Computed values

With PET-OMAD-S+D3(BJ) (machine-learned potential), we obtain for C18H12Br4 (P-1) (-1.2% biaxial strain in the (001) plane) an energy relative to the unstrained structure of 0.235 meV per atom and a mean in-plane stress (negative in compression) of -0.271 GPa. With HSEsol, we obtain for AlCoMoRu (Pmmm) a volume of 13.2 Å^3/atom. With EAM (force field), we obtain for L12 Fe3Pt (Pm-3m) (ε_biax = -0.5% in the (111) plane) a volume of 11.9 Å^3/atom. In experiments on unstrained Fe3Pt (Pm-3m), the volume is 12.97 Å³/atom (diffraction). With DFT-LDA, we obtain for MnPt5Sb (P4/mmm) a net magnetic moment μ of 0.62 μB/atom. With MACE-MPA-0 (machine-learned potential), we obtain for Ag2Cu7 (P-31m) a stiffness matrix element C44 of 36.17 GPa, a Poisson's ratio from the Hill-averaged bulk and shear moduli of 0.350, a polycrystalline longitudinal elastic wave velocity vl of 4.346 km s⁻¹, a transverse acoustic velocity vT in polycrystalline form of 2.087 km s⁻¹ and a Debye temperature from elastic wave velocities of 293.4 K. With AM05+SOC, we obtain for delta-tantalum nitride a DOS within ~0.2 eV of EF of 0.402 states/eV per atom and a Fermi-surface average of vF of 9.453 10⁵ m/s. With HSE06 hybrid DFT, we obtain for MgLa3Ru (Pm-3m) a formation energy per atom of -0.24 eV per atom. Calculations on MoN (molybdenum mononitride) (Pnma) with HSE06 hybrid DFT yield a DOS within ~0.4 eV of EF of 0.271 states/eV per atom. With PBEsol+DMFT, we obtain for Rb2MgMnF6 (P4/mmm) (+0.5% biaxial strain in the (001) plane) (remark: not the ground state) a largest lasting magnetic moment of any d shell in the paramagnetic regime of 4.918 μ_B and a maximum equal-time d-shell moment of 4.926 μ_B. With DFT-LDA, we obtain for InU (P4/mmm) a calculated band gap of 0.00 eV. Calculations on GaPd4Pt4 (I4/mmm) (same cell size and shape as Pt4Ni4Ga) with PBEsol+DMFT yield a largest lasting magnetic moment of any d shell in the paramagnetic regime of 0.050 μ_B, a maximum equal-time d-shell moment of 0.766 μ_B and a quasiparticle mass enhancement of 1.041. With AM05, we obtain for CsPbInBr5Cl (P1) (at 1.5 GPa) a calculated band gap of 2.42 eV.